Calculated properties

* Zr10Ga2CdIn3 in Fmm2: r2SCAN meta-GGA average bond length from In to its 10 closest atoms 3.085 Å
* (001)-oriented RuSnSe surface in P2_1/c, 8.8 Å film: DFT (PBEsol) surface energy σ 0.91 J/m^2
* (0001)-oriented Rh3In4 surface in R-3m, 21.7 Å film: MVS average DOS within approximately ±0.2 eV of the Fermi level 0.466 states/eV per atom
* Hf2WIrO8 in Cmmm, neutral antisite W on the Hf sublattice, 24-atom cell: r2SCAN+D3(BJ) net μ_spin per cell 2 μB, highest spin moment of any atom 0.904 μB
* ordered GaSe0.75S0.25 in Pmc2_1: r2SCAN+D3(BJ) lattice parameter a 3.712 Å, lattice parameter b 6.426 Å, c 16.01 Å
* (010)-oriented K2SrZn2S4 surface in C2/m, 6.0 Å film: HSE06 hybrid DFT electron affinity 0.86 eV
* LaAgSb2 in P4/nmm, neutral Sb vacancy (4-fold site), 32-atom cell: rev-vdW-DF2 (remark: doubtful) average DOS within approximately ±0.4 eV of the Fermi level 0.248 states/eV per atom
* CoIrRu16 in C2/m: vdW-DF2 (remark: doubtful: it includes the strain energy of another functional's geometry) mixing enthalpy with respect to I4/mmm IrRu8 and I4/mmm CoRu8 0.850 meV atom⁻¹
* NbPtGe in P-6m2: HSE06 hybrid DFT calculated bandgap 0.00 eV; vs measured: NbPtGe (Pnma): band gap 0 eV (metallic, no gap)
* LaIrAl3 in I4mm, (100) surface, 8.6 Å film: HSE06 hybrid DFT calculated bandgap 0.00 eV
* (001)-oriented GaTaO4 surface in C2/m, 19.1 Å film: r2SCAN+rVV10 ionization potential 7.20 eV
* SrNiSi2, (11-20)-cut slab, about 10 Å thick (on the ordered crystal's own axes), with Ir for the outermost Ni: HSEsol average DOS within approximately ±0.2 eV of the Fermi level 0.337 states/eV per atom
* ilmenite-type ZnSnO3 in R-3, Fe substituting for Sn, 1 in 8: M08-SO (remark: doubtful: the run may have ended in a false, metastable or unconverged electronic or spin state) calculated largest spacing between adjacent energy levels near the Fermi level 5.338 eV, calculated occupied-unoccupied gap 5.338 eV, net μ_spin per cell 2 μB, highest spin moment of any atom 2.678 μB; vs measured: undoped ZnSnO3 (R-3): band gap 3.7 eV (powder, optical absorption)
* Ga3P2As in Cc, neutral As-on-P antisite (site 1 of 2), 36-atom cell: DD-RSH-CAM calculated largest spacing between adjacent energy levels near the Fermi level 2.157 eV, calculated occupied-unoccupied gap 2.157 eV
* LaNiSb in P6_3/mmc, Pb substituting for Sb, 1 in 8: DFT (PBEsol) average DOS within approximately ±0.4 eV of the Fermi level 0.606 states/eV per atom
* Y3MnAlS7 in P6_3, As substituting for S (site 3 of 3), 1 in 14: DFT-LDA (remark: not the ground state; doubtful: the moment doesn't fit the electron count, so bands are partly filled on this k-mesh) net μ_spin per cell 8.501 μB, highest spin moment of any atom 3.830 μB